Calculated properties

| Formula | Space group | System | Functional | Remark | Ionization potential (IP) [eV] | observed |
|---|---|---|---|---|---|---|
| NbNiO4 | P2/c | (001) slab, 5.0 Å thick film | GGA-PBEsol | - | 6.65 | - |
| HfZrS4 | I-4m2 | (100) surface, 7.6 Å film | SCAN | - | 5.99 | - |
| ordered Sb2Se0.5S2.5 | Cm | two-dimensional crystal, 3-layer stack | PBE0@PBE | doubtful | 5.44 | - |
| GaAlN2 | P-4m2 | (100) surface, 11.0 Å film | GGA-PBEsol | - | 5.69 | - |
| K2TiF6 | P-3m1 | (10-10) surface, 19.8 Å film | GGA-PBE | - | 7.33 | - |
| zinc-blende ZnS | - | (110) slab, 11.4 Å thick film | GGA-PBEsol | - | 6.03 | ionisation energy 7.5 eV ((110) face, photoemission) |
| BiSbSe4Tl2 | C2/m | (010) slab, 4.2 Å thick film | DFT-LDA | - | 5.00 | - |
| GeSi2 | P3m1 | (11-20) surface, 5.8 Å film, hydrogen-capped | HSEsol | - | 5.20 | - |
| ferroelectric LiTaO3 | R3c | (11-20) surface, 5.1 Å film | GGA-PBEsol | - | 6.35 | - |
| Br3Cl3Cs2Ga2 | Fmm2 | (110) slab, 7.5 Å thick film | GGA-PBEsol | - | 5.67 | - |
| Ge2N2O | Imm2 | (110) surface, 11.8 Å film | PBE+rVV10L | - | 6.83 | - |
| AlCuI4 | C2/m | two-dimensional crystal, 2-layer stack | GGA-PBE | - | 4.27 | - |